rhombohedral Sc₂TaNbN₄ in R3m, 1/1 superlattice
functional: TPSS
calculated Eg: 0.00 eV

trigonal NaCuMnSe₂ in P3m1
functional: SCAN
calculated Eg: 0.70 eV

monoclinic LaCN₂Br in P2₁/m
functional: r2SCAN
volumetric mass density: 5.057 g cm⁻³
⟨dNN⟩: 1.886 angstrom
lattice parameter a: 5.397 angstrom
unit cell dimension b: 4.082 angstrom
cell parameter along the c axis: 7.831 angstrom
angle between the a and c axes of the conventional cell: 99.86 °

tetragonal ZrTiAl₆ in P4/nmm, 2/2 superlattice
functional: PET-OMat-S (machine-learned potential)
ΔHf: -0.43 eV per atom

tetragonal SmCoSi in P4/nmm
functional: PBEsol
lattice parameter a: 3.875 angstrom
cell parameter along the c axis: 7.068 angstrom
volumetric mass density: 7.428 g cm⁻³
⟨dNN⟩: 2.510 angstrom
average distance from Si to its 4 nearest neighbors: 2.273 angstrom
measured: a = 4.01, c = 6.776 Å

tetragonal Y₂CuInC in P4/mmm
functional: PBEsol
ΔHf: -0.28 eV per atom

IrRhSi2 in P21/m, 1 + 1 superlattice
functional: r2SCAN
ΔHf: -0.80 eV per atom

CrMoAs4 in P-3m1, 2 + 2 superlattice
functional: PBEsol
bulk elastic modulus: 112 GPa

orthorhombic PdPtSe₄ in Pca2₁, 2/2 superlattice
functional: PBEsol
DOS within ~0.4 eV of EF: 0.586 states/eV per atom

HfZrCdC in Amm2, 1 + 1 superlattice
functional: r2SCAN
DOS within ~0.4 eV of EF: 0.372 states/eV per atom

hexagonal UCuSn in P6₃/mmc
functional: r2SCAN
ΔHf: -0.14 eV per atom

HfTiIr2 in Pmma, 2 + 2 superlattice
functional: PBEsol
DOS within ~0.4 eV of EF: 0.811 states/eV per atom